Simulation summary

| compound | space group | system | method | remark | result | experiment |
|---|---|---|---|---|---|---|
| Al3NiLa4 | Pmm2 | - | HSE06 | without LO-TO splitting | highest optical phonon frequency at Γ 325 1/cm | - |
| chalcopyrite MgSiP2 | - | uniaxial strain ε = -2.25% along [001] | PBEsol | - | V/N 21 Å^3/atom | unstrained MgSiP2 (I-42d): volume 20.65 Å³/atom (diffraction) |
| MoP2 | Cmc21 | -0.5% uniaxial strain along [100] | PET-OMat-S (machine-learned potential) | - | lowest optical phonon frequency at Γ (imaginary shown as negative) 180.9 1/cm | - |
| CdSrH2O2F2 | Pm | at the lattice parameters of CaCdH2O2F2 | HSE06 | - | calculated bandgap energy 5.2 eV | - |
| InAl3ZnCdO8 | Cm | - | optPBE-vdW | - | electron band mass 0.27 m_0 | - |
| Al2SiS | I-42d | - | PET-OMAD-S (machine-learned potential) | - | bulk modulus 66 GPa | - |
| MoNbCN | R3m | external pressure of 10 GPa | HSE06 | - | calculated bandgap energy 0.0 eV | - |
| WMoPt2 | I4/mmm | - | PET-OMAD-S (machine-learned potential) | - | Debye temperature from elastic wave velocities 387.8 K | - |
| TaNb3TiN5 | P3m1 | - | HSE06 | doubtful: it includes the strain energy of another functional's geometry | formation energy per atom -1.3 eV atom⁻¹ | - |
| CoAuSe2 | P63/mmc | at the lattice parameters of AuCoS2 | HSE06 | doubtful | calculated Eg (direct) 1.908 eV | - |
| CaZnAl2 | R-3m | - | PBEsol | - | bulk modulus 49 GPa | - |
| Be2CaAs2 | P-3m1 | - | PBEsol | - | V/N 17 Å^3/atom | - |
| WMoGe4 | Cmmm | - | LAK | - | V/N 15 Å^3/atom | - |
| Ga2Ti6BC | Fm-3m | - | PBEsol | - | density of electronic states g(E) within roughly 0.4 eV on either side of the Fermi level 0.623 states/eV per atom; Hill-averaged shear modulus GH 104.5 GPa; modulus of elasticity (Hill average) 255.1 GPa; highest Γ-point phonon frequency of the simulation cell 730.6 1/cm; ΔE_mix vs. Pm-3m Ti3GaC and Pm-3m Ti3GaB -3.474 meV/atom; Poisson's ratio (Voigt–Reuss–Hill average) 0.220 | - |
| Ge2Sn3Si2C | Amm2 | - | r²SCAN+SOC | - | density of electronic states g(E) within roughly 0.4 eV on either side of the Fermi level 0.234 states/eV per atom | - |
| InLu2 | P63/mmc | - | PBEsol | - | density of electronic states g(E) within roughly 0.2 eV on either side of the Fermi level 1.138 states/eV per atom; free-carrier plasma energy averaged over all directions 3.354 eV; in-plane Drude plasma frequency 2.814 eV; ωp ∥ c 4.233 eV; (ρλ)_avg over directions 14.92 10⁻¹⁶ Ω m²; resistivity–mean free path product in the basal plane 20.74 10⁻¹⁶ Ω m² | - |